We ran r²SCAN+D3(BJ) on trigonal WNbSe2S2 (#156) (4/4 superlattice) and found that its calculated band gap is 0.00 eV.
Experiment gives Mo (Im-3m) a volume of 15.57 Å³/atom (diffraction). When molybdenum (Mo) is calculated with EAM (force field), the cell volume per atom is 15.6 Å³/atom.
We ran MACE-MPA-0 (machine-learned potential) on orthorhombic Mn2Ir5Rh5 (#47) (1/1 superlattice) and found that its bulk modulus B is 282 GPa.
We ran RPA@PBEsol on tetragonal Ta2WFe (#123) (remark: doubtful: it includes the strain energy of another functional's geometry) and found that its ΔE_f is -0.10 eV per atom.
We ran r²SCAN-L on tetragonal YNi2SiGe (#129) (1/1 superlattice) and found that its calculated band gap is 0.00 eV.
We ran DFT (PBEsol) on Pt2Co3Cu3 (R-3m) (2 + 2 superlattice) and found that its density ρ is 13.03 g cm⁻³, its ⟨d_NN⟩ is 2.504 Å, its cell parameter a is 5.148 Å, its unit-cell edge length c is 25.25 Å, its average distance d_avg from Cu to the 12 nearest atoms is 2.594 Å and its average distance d_avg from Co to the 12 nearest atoms is 2.556 Å.
We ran PET-MAD-S 1.6 (machine-learned potential) on rhombohedral Ta3Nb3Pt2 (#155) (1/1 superlattice) and found that its bulk modulus B is 177 GPa.
We ran PET-OMat-S (machine-learned potential) on orthorhombic Cr5Ge (#65) and found that its ΔE_f is -0.01 eV per atom.
When tetragonal MgAlY6C2 (#123) (2/2 superlattice) is calculated with r2SCAN meta-GGA, the density ρ is 4.190 g cm⁻³, the ⟨d_NN⟩ is 2.661 Å, the cell parameter a is 4.924 Å, the unit-cell edge length c is 19.90 Å, the average distance d_avg from Mg to the 12 nearest atoms is 3.529 Å and the average distance d_avg from Al to the 12 nearest atoms is 3.460 Å.
We ran HSE06 hybrid DFT on LaCuHg2 (Cmcm) and found that its calculated band gap is 0.00 eV.
When CrMoP2 (P-3m1) (3 + 3 superlattice) is calculated with r²SCAN-L, the DOS within ~0.4 eV of E_F is 0.580 states/eV per atom.
We ran AM05 on Ga2Se2Te (I41md) and found that its hole effective mass (harmonic mean over directions) is 0.435 m₀.
We ran PBEsol+DMFT on orthorhombic Ti2Fe3Pt3 (#47) and found that its maximum PM-phase persistent d-shell moment is 1.805 μ_B, its largest instantaneous d-shell moment m_inst is 2.340 μ_B and its quasiparticle mass enhancement is 2.961.
We ran RPA@r²SCAN on cubic LiRuNiGa (#216) and found that its ΔE_f is -0.16 eV per atom.
When tetragonal Ti2CuAl2 (#107) is calculated with LAK, the calculated band gap is 0.00 eV.
We ran mBJ on tetragonal aluminum telluride (Al2Te3) (#109) and found that its m_e* is 0.45 m₀.
We ran rev-vdW-DF2 on ZrTiS4 (P2/m) and found that its cell volume per atom is 20.6 Å³/atom.
We ran OFR2 on orthorhombic Hf2CoPd (#38) and found that its DOS within ~0.4 eV of E_F is 0.728 states/eV per atom.
When tetragonal dimolybdenum boride (#140) is calculated with DFT (PBEsol), the DOS within ~0.4 eV of E_F is 0.644 states/eV per atom.
We ran HSE06 hybrid DFT on Sr2AgHgBi2 (P3m1) (1 + 1 superlattice) and found that its cell volume per atom is 31.6 Å³/atom.
When GdCuSi (P63/mmc) is calculated with SOGGA, the cell volume per atom is 18.2 Å³/atom.
When wolframite-type MnMoO4 (P2/c) is calculated with HSE06 hybrid DFT, the net magnetic moment μ is 0.83 Bohr magnetons per atom.
When tetragonal Nb5RuSiGe (#115) (2/2 superlattice) is calculated with r2SCAN meta-GGA, the ΔE_f is -0.47 eV per atom.
We ran SevenNet-0 (machine-learned potential) on orthorhombic Ti2CoRhCu2 (#38) (1/1 superlattice) (remark: doubtful: it relaxed to a cell whose proportions differ from the given one's by over 8%) and found that its bulk modulus B is 163 GPa.
When trigonal Hf3Zr3Ge2N (#162) (2/2 superlattice) is calculated with HLE17, the calculated band gap is 0.00 eV.
When orthorhombic SnGeS2 (#26) (1/1 superlattice) is calculated with rev-vdW-DF2, the m_e* is 0.32 m₀.
When CsCl-type VFe is calculated with PBEsol+DMFT, the maximum PM-phase persistent d-shell moment is 0.749 μ_B, the largest instantaneous d-shell moment m_inst is 1.878 μ_B and the quasiparticle mass enhancement is 1.902.
When tetragonal Mg4Ta2Pd3Pt3 (#123) (1/1 superlattice) is calculated with DFT (PBEsol), the calculated band gap is 0.00 eV.
When monoclinic AgAlGaS3Br (#8) (1/1 superlattice) is calculated with AM05, the m_e* is 0.24 m₀.
We ran MACE-MPA-0 (machine-learned potential) on La2ZrTiGe2 (P-4m2) and found that its G_Hill is 28.21 GPa, its Hill-averaged Young's modulus is 72.54 GPa, its C11 is 102.4 GPa, its C12 is 63.67 GPa, its C13 is 34.27 GPa and its C33 is 65.58 GPa.
We ran r²SCAN+SOC on tetragonal Cu2PdAuSn2 (#129) (2/2 superlattice) (remark: doubtful: it includes the strain energy of another functional's geometry) and found that its ΔE_f is -0.15 eV per atom.
We ran r²SCAN+D3(BJ) on a freestanding sheet of ErHCl (parallel-stacked bilayer, Cl on top of Cl) (remark: doubtful) and found that its workfunction is 4.02 eV.